{"compound": "NaCl-type aluminium phosphide", "method": "DFT (LDA)", "volume [Å³ per atom]": 15.7}
{"compound": "cubic CaMg3", "space_group": "Fm-3m", "method": "DFT-r2SCAN", "volume [Å³ per atom]": 25.9}
{"compound": "matlockite-type BaFI", "system": "under uniaxial strain of +1.6% in the [100] direction", "method": "PBEsol+D3(BJ)", "mean electron effective mass [electron masses]": 0.45}
{"compound": "rhombohedral HfZr2Nb2N5", "space_group": "R3m", "system": "at a pressure of 4 GPa", "method": "PET-OMAD-S (machine-learned potential)", "volume [Å³ per atom]": 11.0}
{"compound": "wurtzite LiBr", "space_group": "P63mc", "method": "DFT-PBEsol", "lowest optical phonon at the zone centre (negative if imaginary) [cm⁻¹]": 42.77, "mean electronic relative permittivity": 2.845, "long-wavelength refractive index (mean over directions)": 1.687, "birefringence (extraordinary less ordinary index)": 0.013, "expt.": "LiBr (Fm-3m): electronic permittivity = 3.2 (table mostly at 300 K); LiBr (cubic, Fm-3m): refractive index = 1.781 (at 750 nm)"}
{"compound": "polar orthorhombic hafnium dioxide", "space_group": "Pca21", "method": "HSE06@PBE", "calculated band gap [eV]": 6.23, "expt.": "HfO2 (amorphous): band gap = 5.7 eV (electron energy loss spectroscopy)"}
{"compound": "tetragonal PbAl2HfO6", "space_group": "I-42m", "method": "MACE-MPA-0 (machine-learned potential)", "remark": "without LO-TO splitting", "highest zone-center phonon frequency [cm⁻¹]": 710}
{"compound": "cubic ordered Al0.75Ga0.25P", "space_group": "P-43m", "system": "under uniaxial strain of +0.75% in the [001] direction", "method": "PET-OMat-S (machine-learned potential)", "energy relative to the unstrained cell [meV/atom]": 0.375, "uniaxial stress, positive in tension [GPa]": 0.721}
{"compound": "trigonal ScNbS2Se2", "space_group": "P3m1", "method": "PBE+D3(BJ)", "lattice constant a [Å]": 3.447, "lattice constant c [Å]": 11.78, "density [g/cm³]": 4.933, "mean distance to the nearest neighbour [Å]": 2.542}
{"compound": "trigonal ordered ZnS0.75Te0.25", "space_group": "P3m1", "method": "DFT-PBEsol", "shear modulus (Hill average) [GPa]": 30.67, "Young's modulus (Hill average) [GPa]": 80.04, "elastic constant C11 [GPa]": 112.7, "elastic constant C12 [GPa]": 50.73, "elastic constant C13 [GPa]": 39.36}
{"compound": "CdCl2", "space_group": "R-3m", "method": "vdW-DF-cx", "calculated band gap [eV]": 3.34, "expt.": "band gap = 6.4 eV (single crystal, near-normal-incidence reflectance)"}
{"compound": "monoclinic Ga6N5P", "space_group": "Cm", "system": "(001) in-plane biaxial strain of +3%", "method": "GFN1-xTB (tight binding)", "volume [Å³ per atom]": 15.1}